Calculated properties

MgK2C2O6 (R-3m, No. 166) | r2SCAN | volume: 12.0 Å³/atom
Ru3RhCo6 (P3m1), +1.5% uniaxial strain along [1-100] | PBEsol | volume: 11.8 Å³/atom
Bi-I, -0.75% [11-20] uniaxial strain | PET-OMat-S (machine-learned potential) | volume: 36.5 Å³/atom; vs experimental value: unstrained Bi (R-3m): volume = 35.38 Å³/atom (diffraction)
Nb3ScC2P2 (P3m1, No. 156) | HSE06 | volume: 13.7 Å³/atom
In2Te2S3 (C2/m, No. 12) | r2SCAN+D3(BJ) | volume: 28.3 Å³/atom
ordered Ge0.875Si0.125 (Cm, No. 8) | LDA | volume: 22.2 Å³/atom
C3H5N9 (P-1), at 4.5 GPa | PET-MAD-S 1.6+D3(BJ) (machine-learned potential) | volume: 8.1 Å³/atom; vs experimental value: C3H5N9 (P-1) at ambient pressure: volume = 9.92 Å³/atom (150 K, diffraction)
Mg3NbN3 (magnesium niobium nitride) (Cmcm, No. 63) | r2SCAN | volume: 13.1 Å³/atom
BaPd2Sb2 (barium palladium antimonide) (I4/mmm, No. 139), +3.6% [100] uniaxial strain | r2SCAN | volume: 25.4 Å³/atom
Lu4CO3 (Cmmm), -3% biaxial strain in the (001) plane | r2SCAN | volume: 12.8 Å³/atom
Au2Al2C3 (gold aluminum carbide) (R3m, No. 160) | PET-OMat-S (machine-learned potential) | volume: 13.7 Å³/atom
Sr3C (strontium carbide) (Cmme, No. 67), P = 1 GPa | CHGNet 0.3.0 (machine-learned potential) | volume: 33.8 Å³/atom
intermetallic NpAlGa (P6/mmm, No. 191), (0001) biaxial strain, ε = +3.6% | PET-OMat-S (machine-learned potential) | volume: 20.0 Å³/atom
C2H8FN4O4P (Cc), -0.5% uniaxial strain along [001] | r2SCAN+D3(BJ) | volume: 9.1 Å³/atom; vs experimental value: unstrained C2H8FN4O4P (Cc): volume = 9.40 Å³/atom (120 K, diffraction)
ScTaZn4 (P63mc) | r2SCAN-L | volume: 15.6 Å³/atom
C26H28N4O2 (P2_1/c, No. 14), P = 0.5 GPa | HSE06+D3(BJ) (remark: doubtful: the cell isn't fully relaxed) | volume: 8.7 Å³/atom; vs experimental value: C26H28N4O2 (P21/c) at ambient pressure: volume = 9.32 Å³/atom (243 K, diffraction)
Ti3GaC (titanium gallium carbide) (Pm-3m, No. 221), (001) biaxial strain, ε = +1.5% | HSE06 | volume: 14.4 Å³/atom
MoTa2S4Se2 (P-6m2, No. 187), (0001) biaxial strain, ε = -3% | r2SCAN+rVV10 | volume: 19.4 Å³/atom
Mn3Au5 (Cmmm), at 6 GPa | PBEsol | volume: 15.4 Å³/atom
Ru3CoNiAl5 (P4mm) | r2SCAN+rVV10 | volume: 12.6 Å³/atom
Ta2Nb2C5 (tantalum niobium carbide) (Cm, No. 8), (001) biaxial strain, ε = -2.4% | PET-OMat-S (machine-learned potential) | volume: 11.8 Å³/atom
BaCaMnO4 (barium calcium manganese oxide) (I4mm, No. 107), +0.5% [001] uniaxial strain | r2SCAN | volume: 13.3 Å³/atom
Zn2Sr (Fd-3m) | PBEsol | volume: 21.6 Å³/atom; vs experimental value: Zn2Sr (Imma): volume = 24.28 Å³/atom (diffraction)
IrMoO5 (iridium molybdenum oxide) (Amm2, No. 38) | PBEsol | volume: 12.9 Å³/atom
Y2CoCu (P4/mmm) | PBEsol (remark: not the ground state) | volume: 19.0 Å³/atom
Zr2B3 (zirconium boride) (Cmcm, No. 63), -1% [001] uniaxial strain | PET-OMAD-S (machine-learned potential) | volume: 11.2 Å³/atom
C4H10N2S4 (P2_1/c, No. 14), P = 6 GPa | rVV10 (remark: doubtful: the k-mesh, or the interpolation on it, may be too coarse) | volume: 9.2 Å³/atom
CoAgCuCa2O2S2 (I-4m2, No. 119) | PBEsol | volume: 14.4 Å³/atom
Al2Ga2S5Se (C2), -1.5% biaxial strain in the (001) plane | SevenNet-l3i5 (machine-learned potential) | volume: 18.3 Å³/atom
Fr2AsOF5 (I4mm, No. 107), P = 6 GPa | HSE06 | volume: 18.2 Å³/atom
FeB2 (iron boride) (R-3m, No. 166) | PET-OMat-S (machine-learned potential) | volume: 7.5 Å³/atom; vs experimental value: FeB2 (P6/mmm): volume = 8.12 Å³/atom (diffraction)
B2 AlRh | LAK | volume: 13.6 Å³/atom